Calculated properties

AsCdTe3Tl (R3m, #160) / HSE06 hybrid DFT / theoretical direct band gap: 0.95 eV
BaNb2O6 (Pbcn) / HSE06 hybrid DFT / theoretical direct band gap: 5.21 eV; vs lab value: BaNb2O6 (C2221): band gap 3.77 eV (powder, diffuse reflectance)
AsPRb2Zn2 (P-6m2, #187) / HSE06 hybrid DFT / theoretical direct band gap: 1.18 eV
LaPO4 (I-42m) / HSE06 hybrid DFT / theoretical direct band gap: 6.80 eV; vs lab value: LaPO4 (P21/c): band gap 8.7 eV
BF4Na (I-42m, #121) / HSE06 hybrid DFT / theoretical direct band gap: 11.00 eV
GaInTe4Zn (I-4, #82) / HSE06 hybrid DFT / theoretical direct band gap: 1.87 eV
CsF6V (R-3, #148) / HSE06 hybrid DFT / theoretical direct band gap: 5.23 eV
λ-BLaO3 / HSE06 hybrid DFT / theoretical direct band gap: 6.77 eV
FLuS (P4/nmm, #129) / HSE06 hybrid DFT / theoretical direct band gap: 2.33 eV
rock-salt GaN (Fm-3m, #225) / HSE06 hybrid DFT / theoretical direct band gap: 4.24 eV; vs lab value: GaN (hexagonal, P63mc): band gap 3.5 eV (0 K)
Cd4GeI4 (I-4) / HSE06 hybrid DFT / theoretical direct band gap: 1.91 eV
In4Ge5Se4Br2 (R-3m) / r2SCAN meta-GGA / theoretical direct band gap: 0.81 eV
P2PaS6 (R-3, #148) / r2SCAN meta-GGA / theoretical direct band gap: 0.74 eV
β-N3Na / HSE06 hybrid DFT / theoretical direct band gap: 5.92 eV / ρ: 1.81 g/cm³; vs lab value: density 1.846 g/cm³ (hexagonal, 293 K)
F4GeSn (C2, #5) / HSE06 hybrid DFT / theoretical direct band gap: 4.64 eV
BaHfN2 (P4/nmm, #129) / HSE06 hybrid DFT / theoretical direct band gap: 2.32 eV; vs lab value: smallest direct gap 2.18 eV (298 K, diffuse reflectance)